Simulation summary

Compound & Symmetry & System & Theory & Remark & Result & lab value \\
\hline
NbTi3O8 & Pmm2 & +4.5% biaxial strain in the (100) plane & GGA-PBEsol & - & mean density of states in a window of roughly ±0.4 eV centred on E$_{F}$ 0.505 states/eV per atom; strain energy E$_{s}$ 40.59 meV atom⁻¹; mean in-plane stress σ$_{∥}$ (positive = tensile) 7.988 GPa & - \\
trigonal tellurium (Te) & P3$_{1}$21, no. 152 & - & rSCAN & without LO-TO splitting & ω$_{max}$(Γ) 141 cm⁻¹ & highest zone-centre phonon = 144 cm⁻¹ (crystalline tellurium (helical chains), Raman spectroscopy) \\
rock-salt scandium(III) nitride & Fm$\bar{3}$m, no. 225 & -2.4% strain applied along the [110] axis & GGA-PBEsol & - & frequency of the lowest Γ-point optical mode (negative values denote imaginary frequencies) 282.2 cm⁻¹ & - \\
hexagonal CePdAs & P6$_{3}$/mmc, no. 194 & - & PET-OMat-S (machine-learned potential) & - & atomic volume 21.5 Å3/atom & - \\
chalcopyrite MgSiP2 & I-42d & - & GGA-PBEsol & - & computed energy gap 1.15 eV & band gap = 2.03 eV (chalcopyrite, 298 K, pseudodirect, E perpendicular to c, photoconductivity) \\
monoclinic GeCTe$_{4}$ & Cc, no. 9 & - & MACE-MPA-0 (machine-learned potential) & without LO-TO splitting & ω$_{max}$(Γ) 386 cm⁻¹ & - \\
WZrTi2Si8 & Amm2 & - & GGA-PBEsol & - & atomic volume 14.5 Å3/atom & - \\
tetragonal ordered InAs$_{0.5}$P$_{0.5}$ & P$\bar{4}$m2, no. 115 & uniaxially strained by +2% along [001], zero transverse strain & GGA-PBE & without LO-TO splitting & ω$_{max}$(Γ) 271 cm⁻¹ & - \\
rhombohedral Pb$_{4}$C$_{3}$Ge & R3m, no. 160 & - & DFT-LDA & - & mean density of states in a window of roughly ±0.2 eV centred on E$_{F}$ 0.187 states/eV per atom & - \\
gallium mononitride (GaN) & - & - & GGA-PBEsol & without LO-TO splitting & ω$_{max}$(Γ) 678 cm⁻¹ & highest zone-centre phonon = 692 cm⁻¹ (300 K, inelastic x-ray scattering) \\
tetragonal lutetium orthoniobate (LuNbO$_{4}$) & P$\bar{4}$m2, no. 115 & - & PET-OMAD-S (machine-learned potential) & - & frequency of the lowest Γ-point optical mode (negative values denote imaginary frequencies) -119.3 cm⁻¹ & - \\
tetragonal tantalum monoarsenide (TaAs) & I4$_{1}$md, no. 109 & (001) plane strained biaxially by +1.6% & GGA-PBEsol & - & unit cell dimension a 3.487 angstrom; unit-cell edge length c 11.42 angstrom; crystal density 12.24 g/cc; average nearest-neighbour interatomic distance 2.606 angstrom; smallest first-neighbour distance of arsenic 2.606 angstrom; longest As bond length in the first coordination shell 2.632 angstrom & unstrained TaAs (body-centred tetragonal NbAs type, I41md): a = 3.435, c = 11.641 Å (literature crystal structure determination) \\